PBE+D3(BJ) gives MgCuPCl in #160 a lattice constant a of 3.649 Å, a lattice parameter c of 19.60 Å, a calculated density of 3.400 g/cm3 and a mean nearest-neighbor separation of 2.370 Å.
PBE predicts that Sr2RuNbO6 in #123 ([110] axis strained uniaxially by -2%) has a lattice constant a of 4.013 Å, a lattice parameter c of 7.992 Å, a calculated density of 6.003 g/cm3, a mean nearest-neighbor separation of 2.132 Å, a shortest Sr–X distance (X in the first shell) of 2.705 Å and a longest center-to-vertex distance in the Sr coordination polyhedron of 2.965 Å.
PBEsol predicts that zinc-blende indium monoantimonide has a lattice constant a of 6.520 Å, a calculated density of 5.671 g/cm3 and a mean nearest-neighbor separation of 2.823 Å. In the lab, it shows a = 6.48 Å (cubic) and a density of 5.775 g/cm³ (cubic, 300 K).
PBE predicts that Na2H4NiSe2O10 in #2 ((100)-plane biaxial strain: -2%) has a lattice constant a of 5.641 Å, a unit-cell edge length b of 5.888 Å, a lattice parameter c of 7.179 Å, a calculated density of 3.411 g/cm3, a mean nearest-neighbor separation of 1.551 Å and a shortest Se–X distance (X in the first shell) of 1.650 Å. Experimentally, Na2H4NiSe2O10 (P-1) has a = 5.912, b = 7.182, c = 5.511 Å (structure determination, on the paper's own axes).